Computed values

According to Stillinger-Weber (force field), HgZn<sub>2</sub>STe<sub>2</sub> (P3m1, trigonal) has a bulk modulus K of 68 GPa.
According to SCAN, HfTi3O8 (P2) has a hole effective mass m<sub>h</sub>* harmonically averaged over directions of 1.488 mₑ.
At the GGA-PBEsol level, Al<sub>3</sub>YN<sub>4</sub> (Cm, monoclinic) shows a lowest optical phonon frequency at Γ (imaginary shown as negative) of 139.9 cm^-1, a mean clamped-ion dielectric constant of 5.522 and a polarization-averaged long-wavelength refractive index of 2.350.
At the GGA-PBE level, Ti<sub>5</sub>ZrN<sub>6</sub> (C2/m, monoclinic) shows a DOS near E<sub>F</sub> (about ±0.4 eV) of 0.426 states/eV per atom, a G<sub>VRH</sub> of 174.2 GPa and a Hill-averaged Young's modulus of 429.5 GPa.
At the GGA-PBE level, a 2D sheet of bismuth(III) sulfide (+6% uniaxial strain along the shortest lattice vector, other dimensions fixed) shows an average nearest-neighbor distance of 2.794 Å, a vertical distance between the top and bottom atoms of 6.413 Å, a shortest bond length from Bi to its first coordination sphere of 2.739 Å and a longest Bi–X distance (X = first-shell neighbor) of 3.042 Å.
At the CHGNet 0.3.0 (machine-learned potential) level, L12 PtFe<sub>3</sub> (+2% equibiaxial strain in (001)) shows an E<sub>strain</sub> of 0.635 meV/atom and an avg. in-plane stress (+ = tension) of 0.261 GPa.
According to GGA-PBE, rock-salt zinc(II) oxide (Fm-3m, cubic) has an average volume per atom of 10.1 Å³/atom. In experiments on ZnO (P63mc), the volume is 11.90 Å³/atom (293 K, diffraction).
At the DFT-LDA level, InGaAsN (P3m1, trigonal) shows an average volume per atom of 18.1 Å³/atom.
According to GGA-PBEsol, ordered Y<sub>3</sub>Sc<sub>0.5</sub>Al<sub>0.5</sub>N<sub>4</sub> (C2/m, monoclinic) has a formation energy per atom of -1.70 eV per atom.
According to GGA-PBE, SnCa<sub>6</sub>Sr (P4/mmm, tetragonal) (remark: doubtful: the k-mesh, or the interpolation on it, may be too coarse) has a DOS near E<sub>F</sub> (about ±0.2 eV) of 0.850 states/eV per atom.
According to PET-MAD-S 1.6 (machine-learned potential), PZO (Amm2, orthorhombic) (+2% biaxial strain parallel to (001), zero out-of-plane strain) has an E<sub>strain</sub> of 12.15 meV/atom and an avg. in-plane stress (+ = tension) of 6.359 GPa.
According to DFT-LDA, 1T-tantalum diselenide (-3% equibiaxial strain in (0001)) has a lowest optical phonon frequency at Γ (imaginary shown as negative) of 160.8 cm^-1.
At the GGA-PBE level, cotunnite-type SrH2 (Pnma) shows an average volume per atom of 15.0 Å³/atom. Experiment gives SrH2 (Pnma) a volume of 14.93 Å³/atom (293 K, diffraction).
At the GGA-PBEsol level, Sn<sub>3</sub>Cu (C2/m, monoclinic) shows a formation energy per atom of 0.06 eV per atom.
According to r²SCAN, ordered In<sub>0.5</sub>Al<sub>0.5</sub>P<sub>0.5</sub>As<sub>0.5</sub> (Pmm2, orthorhombic) has a lowest optical phonon frequency at Γ (imaginary shown as negative) of 85.57 cm^-1.
According to GGA-PBE, ordered AlP<sub>0.25</sub>As<sub>0.75</sub> (Pmm2, orthorhombic) (-1.6% equibiaxial strain in (001)) has an electron band mass of 0.37 mₑ.